Simulation summary

We ran HSEsol on Ru<sub>2</sub>TbB<sub>2</sub> (space group I4/mmm) (under uniaxial strain of -1.5% in the [110] direction) and found that its cell volume per atom is 14.3 Å3/atom.
We ran GFN1-xTB (tight binding) on intermetallic RuCu$_8$ (space group I4/mmm) and found that its cell volume per atom is 14.0 Å3/atom.
Measurements on Co2P2O7 (C2/m) find a volume of 11.36 Å³/atom (298 K, diffraction). We ran SCAN+rVV10 on thortveitite-type Co$_2$P$_2$O$_7$ and found that its cell volume per atom is 10.6 Å3/atom.
We ran DFT-r2SCAN on ordered Cd$_{0.75}$Hg$_{0.25}$Se (space group P3m1) and found that its cell volume per atom is 29.0 Å3/atom.
We ran PET-MAD-S 1.6 (machine-learned potential) on CaSnTe2 (space group P4/mmm) and found that its cell volume per atom is 32.4 Å3/atom.
We ran HISS on ordered Sr$_2$Cd$_{0.5}$Hg$_{0.5}$As$_2$ (space group Cm) and found that its cell volume per atom is 28.8 Å3/atom.
When KNa$_2$TlBrCl$_3$ (space group Pm) (+1.5% biaxial strain in the (001) plane) is calculated with SevenNet-0 (machine-learned potential), the cell volume per atom is 29.6 Å3/atom.
We ran AM05 on ScCu3 (space group P63/mmc) and found that its cell volume per atom is 13.9 Å3/atom.